Calculations on AgNbO3 (space group P4/mbm) (-1% biaxial strain in the (001) plane) with LDA yield a calculated E_gap of 0.7 eV. When unstrained AgNbO3 (phase not stated) is measured, the band gap is 2.86 eV.

Calculations on GaAl2BN4 (space group Pmm2, #25) (at 8 GPa) with HSE06@PBE yield a calculated E_gap of 3.0 eV.

Calculations on GeSi5C6 (space group P31m, #157) (on the lattice of SnSi5C6) with PBE0@PBE yield a calculated E_gap of 3.9 eV.

With r²SCAN, we obtain for lithium hafnium oxide (Li8HfO6) (space group R-3, #148) a calculated E_gap of 6.1 eV.

Calculations on Na2WO4 (space group Fd-3m) (+0.8% biaxial strain in the (001) plane) with HSE06@PBE yield a calculated E_gap of 6.4 eV.

Calculations on La5Pb3 (space group P63/mcm) with PBE+D3(BJ) yield a calculated E_gap of 0.0 eV.

Calculations on NaLaZrTiO6 (space group P2/m) with HSE06 yield a calculated E_gap of 3.4 eV.

With GGA-PBEsol, we obtain for SrIn2Ag intermetallic (space group P4/mmm, #123) a calculated E_gap of 0.0 eV.

With HSE06, we obtain for cubic perovskite PbTiO3 a calculated E_gap of 2.8 eV.

Calculations on Zn8S7Se (space group Fmm2, #42) with HSE06 yield a calculated E_gap of 1.0 eV.

With GGA-PBE, we obtain for spinel CdAl2Se4 a calculated E_gap of 1.3 eV. In the lab, CdAl2Se4 (I-4) shows a band gap of 3.08 eV (13 K, optical energy gap).

Calculations on hafnium zirconium oxide (HfZrO4) (space group P-4m2, #115) (+2.4% biaxial strain in the (100) plane) with HSE06@PBE yield a calculated E_gap of 6.3 eV.